Calculated properties

Formula	Symmetry	System	Functional	Remark	Result	experiment
monoclinic Ca$_{3}$Al$_{2}$In$_{4}$	C2/m	-	DFT-r2SCAN	-	bulk modulus K 41 GPa	-
monoclinic Ag$_{4}$Ge$_{2}$S$_{4}$TeSe	Cm	under biaxial strain of +2% in the (001) plane, other dimensions fixed	DFT-PBEsol	doubtful: the gap is so narrow that the bands may be inverted	directionally averaged hole effective mass (harmonic mean) 0.123 m₀	-
rhombohedral KRuF$_{6}$	R$\bar{3}$	-	r²SCAN+SOC	-	magnetization M 0.37 Bohr magnetons per atom	-
TiNb2Si2	P4/mbm	-2.25% biaxial strain in the (001) plane	WC	-	electronic density of states near the Fermi level (within about 0.2 eV) 0.285 states/eV per atom	-
trigonal Cd$_{3}$ZnSeTe$_{3}$	P3m1	-	DFT-PBEsol	-	ΔH$_{f}$ -0.41 eV per atom	-
monoclinic Hf$_{2}$S$_{3}$Se	Cm	-	r²SCAN+D3(BJ)	-	calculated minimum vertical band gap 1.348 eV	-
monoclinic Sc$_{2}$BiSbSe$_{6}$	Cm	-	rVV10	-	electron effective mass m* 0.42 m₀	-
MgPtGa	P-6m2	-	SCAN+rVV10	-	volume 15.7 Å3/atom	-
ZrSeS	P-3m1	-	HSE06+D3(BJ)	-	calculated E$_{gap}$ 0.95 eV	ZrSeS (alloy, P-3m1): band gap = 1.32 eV (optical absorption)
rhombohedral Ni$_{2}$Cu$_{2}$Zn	R$\bar{3}$m	-	PET-OMat-S (machine-learned potential)	-	volume 11.7 Å3/atom	-
Mo10B4AsP	I422	+2% uniaxial strain along [100], other dimensions held	DFT-HSE06	-	electronic density of states near the Fermi level (within about 0.4 eV) 0.540 states/eV per atom; strain energy per atom 7.437 meV atom⁻¹; longitudinal stress in uniaxial tension (+) or compression (−) 9.252 GPa	-
orthorhombic Ag$_{2}$CdSiSe$_{2}$Te$_{2}$	Fmm2	(001) plane strained biaxially by +1%	DFT-HSE06	-	lattice parameter a 8.564 Å; length of lattice vector b 8.835 Å; c 12.23 Å; theoretical density 5.523 g cm⁻³; avg. NN distance r$_{NN}$ 2.507 Å; d$_{min}$(Se–first shell) 2.302 Å	-